Computed values

Calculations on the (100) face of Pd1 S1 Se1 (space group Pca21, orthorhombic) (film thickness 11.6 Å) with WC (remark: doubtful: it includes the strain energy of another functional's geometry) yield a surface energy of 0.67 J/m2.

As measured, PbTe (Fm-3m) has an ionisation energy of 4.9 eV (photoemission threshold). With DFT (PBE), we obtain for the (001) face of altaite (PbTe) (film thickness 13.1 Å) an ionisation energy of 4.64 eV.

Calculations on B2 Si13 Sn15 (space group Cm, monoclinic) (close dopant pair) with DFT (LDA) (remark: doubtful: it includes the strain energy of another functional's geometry) yield a pair association energy (negative favors association) of 0.282 eV.

Calculations on S_{F} in rutile MgF2 (biaxial ε∥ = +1.5% on (001), doping level 1/16) with SevenNet-0 (machine-learned potential) yield an energy of substitution of 6.33 eV.

With DFT (PBE), we obtain for the (010) surface of ZrTiFe2H2 (space group Amm2) (6.0 Å film) a mean density of states in a window of roughly ±0.2 eV centred on EF of 0.621 states/eV per atom and a near-EF spin polarization of -0.07 %.

With MACE-MPA-0 (machine-learned potential), we obtain for C4 N2 Nb3 Ta3 (space group Pm, monoclinic) a G_Hill of 76.89 GPa, an E_Hill of 210.6 GPa, a highest Gamma-point phonon wavenumber of the calculated cell of 718.6 cm^-1, a Poisson's ratio (Voigt–Reuss–Hill average) of 0.369, a longitudinal wave speed cL in a polycrystal of 5.990 km s⁻¹ and a transverse acoustic velocity vT in polycrystalline form of 2.728 km s⁻¹.

In the lab, SiO2 (amorphous) shows an electron affinity of 0.9 eV (298 K). Calculations on the (100) face of rutile-type SiO2 (film thickness 6.3 Å) with HSEsol yield an electron affinity of 3.59 eV.

With HSE06@PBE, we obtain for an ultrathin sheet of Hf1 O3 Sn1 (space group R-3, rhombohedral) (N = 2 layers) an electron affinity of 2.15 eV.

Calculations on the (001) face of Se1 Ti1 (space group Pnma, orthorhombic) (film thickness 6.3 Å) with PET-OMAD-S (machine-learned potential) yield a surface energy of 0.86 J/m2.

With DFT (PBE), we obtain for Al1 Ga1 In1 O6 Sc1 (space group R3, rhombohedral) a mass density of 5.344 g/cm³, a mean nearest-neighbour distance of 1.984 angstrom, a cell parameter a of 5.221 angstrom, a cell parameter along the c axis of 13.92 angstrom, a mean Al–neighbor distance (6 nearest neighbors) of 1.961 angstrom and a mean Sc–neighbor distance (6 nearest neighbors) of 2.132 angstrom.

When Ba1 Se2 (C2/c) is measured, the volume is 33.10 Å³/atom (diffraction). With r2SCAN+D3(BJ), we obtain for Ba1 Se2 (space group C2/c, monoclinic) a volume per atom of 33.0 Å^3/atom.

With HSEsol, we obtain for a sheet of MoSeTe (space group P63mc) (2 layers) a calculated bandgap of 1.18 eV.

When RuO2 (P42/mnm) is measured, the work function is 4.8 eV. Calculations on the (001) surface of RuO2 (space group P42/mnm) (20.1 Å film) with DFT (r2SCAN) yield a workfunction of 4.41 eV.

With HSE06@PBE, we obtain for the (11-20) face of Al1 Ga2 Sb3 (space group P3m1, trigonal) (film thickness 4.4 Å) an ionisation energy of 5.24 eV.

Calculations on v_{S}⁰ in Mo1 S1 Se1 (space group Pnma, orthorhombic) (vs. pure elements, 24 atoms/cell) with optB88-vdW (remark: doubtful: it includes the strain energy of another functional's geometry) yield an E_f of 3.34 eV.

With DFT (LDA), we obtain for Sn_{Mn} in Mn1 O4 V1 (space group Cmmm, orthorhombic) (1/4 substitution) a cell parameter a of 6.301 angstrom, a unit-cell edge length b of 6.372 angstrom, a cell parameter along the c axis of 2.813 angstrom, an average nearest-neighbor distance at the 6-coordinate dopant site of 2.028 angstrom and an atomic volume change ΔΩ/Ω0 of 3.867 %.

Calculations on Au1 Pd1 (space group R-3m, rhombohedral) with DFT (PBEsol) (remark: doubtful) yield a mean density of states in a window of roughly ±0.2 eV centred on EF of 0.652 states/eV per atom.

With DFT (PBE), we obtain for C_{N}⁰ (site 2 of 2) in C1 Hf4 N3 (space group Cmmm, orthorhombic) (cell size N_atoms = 32) a mean density of states in a window of roughly ±0.4 eV centred on EF of 0.257 states/eV per atom.

With DFT (PBEsol), we obtain for Ge1 Mg1 N2 (space group P3m1, trigonal) (remark: doubtful) a mean nearest-neighbor distance dNN(Ge) of 1.758 angstrom.

Experiment gives Ga0.6In0.4As (alloy, F-43m) a band gap of 0.9 eV (polycrystal, direct, n-type, extrapolated to 0 K, optical absorption). Calculations on the (100) surface of In2Ga3As5 (space group C2) (18.5 Å film) with DFT (PBEsol) yield a calculated bandgap of 0.86 eV.

With DFT (r2SCAN), we obtain for Ga2 In1 P1 Sb2 (space group Cm, monoclinic) a cell parameter a of 7.429 angstrom, a unit-cell edge length b of 12.75 angstrom, a cell parameter along the c axis of 4.285 angstrom, a mass density of 5.295 g/cm³, a mean nearest-neighbour distance of 2.497 angstrom and a mean Sb–neighbor distance (4 nearest neighbors) of 2.695 angstrom.

With RPBE, we obtain for Al1 Bi2 Ga1 (space group P3m1, trigonal) (remark: doubtful) a mean density of states in a window of roughly ±0.2 eV centred on EF of 0.031 states/eV per atom.

Calculations on the (100) surface of Sc3InN4 (space group I4/mmm) (4.5 Å film) with DFT (PBEsol) yield a calculated bandgap of 1.38 eV.

With DFT (PBE), we obtain for Se_{Ge}⁰ in a sheet of Ge1 Se2 (cell size N_atoms = 36) an ionisation energy of 5.61 eV.

With DFT (LDA), we obtain for Hf2 O18 Pb1 Si6 Sr1 (space group P312, trigonal) (remark: doubtful: it includes the strain energy of another functional's geometry) an enthalpy of mixing ΔH_mix from the P-6c2 end members PbHfSi3O9 and SrHfSi3O9 of -0.158 meV atom⁻¹.

Calculations on a sheet of SnMgTiTe4 with WC yield a mean density of states in a window of roughly ±0.4 eV centred on EF of 0.521 states/eV per atom, a near-EF spin polarization of 42.49 % and a maximum site-projected spin moment of 0.545 Bohr magnetons.

Calculations on B1 Rb1 S3 (space group P21/c, monoclinic) with HSE06@PBE yield a calculated bandgap of 3.49 eV.

In experiments on WN (phase not stated), the work function is 5 eV. Calculations on the (11-20) face of δ-WN (space group P-6m2, hexagonal) (film thickness 10.0 Å) with DFT (PBE) yield a workfunction of 4.45 eV.

Calculations on a (001) film of Cu (about 11 Å thick, with Au for the outermost Cu) with DFT (PBE) yield a workfunction of 5.14 eV.

With DFT (LDA), we obtain for the (11-20) face of Ca1 Hf1 N1 P1 (space group R3m, rhombohedral) (film thickness 7.0 Å) a calculated bandgap of 0.79 eV.

In experiments on Ti (P63/mmc), the work function is 4.1 eV (polycrystal, preferred literature value). Calculations on the (10-10) surface of Ti (space group P6/mmm) (6.6 Å film) with DFT (PBE) yield a workfunction of 3.58 eV.

With DFT (LDA), we obtain for GaAl5As3P3 (space group Pmm2) a calculated bandgap of 1.21 eV.